CdSeO3 (P21/c): calculated and measured properties

Volume
- calculated, r²SCAN: 15.79 Å³/atom
- measured: 15.42 Å³/atom (298 K, diffraction)